Calculated properties

Mg₂Zn₂SnWO₈ in C2/m, monoclinic
functional: PBEsol
remark: without LO-TO splitting
highest optical phonon frequency at Γ: 639 cm-1

Ga₂Se₂Te in I4₁md, tetragonal, +1% strain along the [001] axis, no transverse cell relaxation
functional: r2SCAN
low-frequency dielectric constant: 9

Co₃Si in Pm-3m, cubic
functional: HSE06
total magnetic moment per atom: 1.3 μ_B/atom

CaBe2N2 in I4/mcm
functional: r2SCAN
volume per atom: 11 Å^3/atom
lab value: volume 10.64 Å³/atom (diffraction)

Cs₆Te₂SeS in P3, trigonal, fixed Fr₆Te₂SeS cell
functional: PBEsol
remark: without LO-TO splitting
highest optical phonon frequency at Γ: 360 cm-1

rutile VO₂, uniaxial strain ε = +1% along [110]
functional: r2SCAN
total magnetic moment per atom: 0.3 μ_B/atom

Mg₄HgSeTe₄ in I-4, tetragonal
functional: HSE06
calculated Eg: 2.5 eV

RbKSeS in P3m1, trigonal
functional: WC
calculated Eg: 0.9 eV